First-principles data

Calculations on Br substituting for Se (site 2 of 5) in Hf5S3Se5Te2 in P3m1 (1 in 15) with TM (remark: doubtful: it includes the strain energy of another functional's geometry) yield a substitution energy of -0.04 eV. Calculations on a Se substitutional on Cl (Se_Cl) in a sheet of CaZnAsCl (1/8 substitution) with DFT (r2SCAN) yield a substitution energy of 2.55 eV. Calculations on Ag substituting for Mg in MgAlB4 in P6/mmm (1 in 4) with MS-B86bl yield a density of states within about 0.4 eV of the Fermi level of 0.122 states/eV per atom. With hybrid DFT (HSE06), we obtain for a neutral W-on-Si antisite (next to 1 Nb, 5 Si, 3 Ta and 1 W) in TaNbWSi6 in Fmm2 (27-atom cell, from the pure elements) (remark: doubtful: it includes the strain energy of another functional's geometry) a formation energy of 2.96 eV. Calculations on the (010) face of CdSn5Se6 (cadmium tin selenide) in C2/m (thickness t = 6.3 Å) with hybrid DFT (HSE06) (remark: doubtful) yield a work function of 4.34 eV. With MS1, we obtain for a (110) thin film of Mg-In-Ga compound Mg4In3Ga2 (with a thickness of about 8 Å, orientation given in the ordered crystal's own axes) a work function of 3.94 eV. With DFT (r2SCAN), we obtain for Bi substituting for In (4-fold site) in In3S4 in I41/amd (1 in 12) a lattice constant a of 7.749 Å, a lattice constant c of 11.40 Å, a mean distance from the doped site to its 4 nearest neighbours of 2.724 Å and a change in volume per atom of 1.530 %. Calculations on a Si substitutional on C (Si_C) in Ti2C (titanium carbide) in I41/amd (1/8 substitution) with OFR2 yield a density of states within about 0.4 eV of the Fermi level of 0.604 states/eV per atom. Calculations on neutral antisite N on the C sublattice (N_C) (next to 1 H) in a sheet of CuC3NH4I (supercell of 40 atoms) with HISS (remark: doubtful) yield an ionization potential of 5.32 eV. Calculations on neutral interstitial Hf (Hf_i) in CaHf3N4 (calcium hafnium nitride) in P63/mmc (48-atom simulation cell, with respect to the elemental phases) with hybrid DFT (HSE06) (remark: doubtful: it includes the strain energy of another functional's geometry) yield a formation energy of 7.92 eV. With MACE-MPA-0 (machine-learned potential), we obtain for the Ta-Nb compound TaNb5 in F-43m a shear modulus (Hill average) of 40.56 GPa, a Young's modulus (Hill average) of 113.2 GPa, a highest zone-centre vibration of the computed cell of 254.4 cm⁻¹, an energy of mixing from Nb and Ta in the Fd-3m structure of -8.395 meV/atom, a Poisson's ratio (Hill average) of 0.396 and a longitudinal speed of sound in a polycrystal of 4.981 km/s. With PBEsol+DMFT, we obtain for the Ba-Sr-Rh-Au compound Ba2Sr2RhAu in P-4m2 a calculated band gap of 0.00 eV. Calculations on La3HfBi5 in P63/mcm with DFT (r2SCAN) yield a density of states within about 0.4 eV of the Fermi level of 0.336 states/eV per atom. Calculations on Mg2AgGaSe2S2 in Fmm2 with DFT (PBEsol) yield a formation energy of -0.89 eV/atom. Calculations on a Mg substitutional on Ti (Mg_Ti) in TiRhAs (titanium rhodium arsenide) in P31m (1/9 substitution) with hybrid DFT (HSE06) yield a substitution energy of 1.13 eV. With hybrid DFT (HSE06), we obtain for the Fe-Pt-Pd compound Fe4Pt3Pd2 in C2/m a calculated band gap of 0.00 eV. Calculations on the (110) surface of TiO2-II in Pbcn (10.5 Å film) with DFT (PBEsol) yield an ionization potential of 7.33 eV. In experiments on TiO2 (P42/mnm), the ionisation energy is 8 eV ((110) face). With r2SCAN+D3(BJ), we obtain for ordered Mg0.5Zn0.5Se in Pmc21 a calculated widest gap near the Fermi level of 2.571 eV and a calculated gap between filled and empty levels of 2.571 eV. Calculations on Pd substituting for Pt (site 1 of 3) in Zr3Pt4 in R-3 (1 in 16) with SCAN (remark: doubtful: it includes the strain energy of another functional's geometry) yield a substitution energy of 0.68 eV. With DFT (r2SCAN), we obtain for a neutral In vacancy defect (Vac_In) (site 3 of 4) in Ir-In compound IrIn5 in Pmma (supercell of 24 atoms) a density of states within about 0.4 eV of the Fermi level of 0.397 states/eV per atom. Calculations on a neutral Ti vacancy defect (Vac_Ti) (site 1 of 2) in Ti4SnBiN2 (titanium tin bismuth nitride) in P-6m2 (supercell of 32 atoms) with DFT (r2SCAN) yield a mean outward shift of the defect site's first shell of neighbours of 0.094 Å and a largest shift of a host atom of 0.123 Å. Calculations on a Cl substitutional on S (Cl_S) in lautite (CuAsS) (1/8 substitution) with DFT (r2SCAN) yield a density of states within about 0.4 eV of the Fermi level of 0.204 states/eV per atom. Calculations on Co7NiCu4 in P3m1 with r2SCAN+SOC yield a density of states within about 0.4 eV of the Fermi level of 0.692 states/eV per atom, a largest spin moment on one atom of 1.806 μB and a largest orbital moment on one atom, in size of 0.080 μB. Calculations on ordered Pb4SnSe0.5S2.5Te2 in Amm2 with hybrid DFT (HSE06) (remark: doubtful: it includes the strain energy of another functional's geometry) yield an energy of mixing from Pb4SnSe3Te2 and Pb4SnS3Te2 in the I4mm structure of 6.245 meV/atom.